Bi2TiO5 in Cmc21 was studied in G₀W₀@r2SCAN, where its calculated direct–fundamental quasiparticle gap difference (G₀W₀, electron–hole interaction neglected) equals 0.00 eV.

Experiment gives Ba2N (R-3m) a volume of 35.03 Å³/atom (293 K, diffraction). Ba2N in R-3m was studied in r²SCAN, where its volume equals 36 A^3/atom.

Mg3TaIr4 in Im-3m was studied in r²SCAN, where its volume equals 15 A^3/atom.

Within r2SCANh, Sr7Mo4O19 in C2/m (remark: without LO-TO splitting) is found to have a highest phonon wavenumber at q = 0 (without LO–TO splitting) of 867 1/cm.

Within Boltzmann equation in r2SCAN, with S's mass set to 79, Ga2SiS in I-42d (temperature: 300, grain: 20, mass of: S, mass: 79.0) is found to have an orientationally averaged lattice thermal conductivity κ_lat with boundary scattering in 20 nm grains and the mass of one element changed (r²SCAN-BTE, T = 300 K) of 2.99 W/(m K).

Within linear response in r2SCAN, cubic perovskite BaNbO3 in Pm-3m is found to have an electron-phonon mass enhancement parameter λ at the r2SCAN level, after any spin-orbit coupling correction of 0.20.

ordered Mg0.4Cd0.2Zn0.4Te in C2 was studied in at 0 K, r2SCAN, where its maximum clamped Pockels coefficient r^S equals 4.14 pm/V, its maximum clamped electro-optic figure of merit n³r equals 67.9 pm/V and its highest ratio of constant-strain n³r to relative permittivity along the field equals 7.38 pm/V.

YNiAl4 in Cmcm was studied in r²SCAN, where its lowest principal value of ρe-ph at 300 K from the r2SCAN functional equals 12.21 μΩ-cm.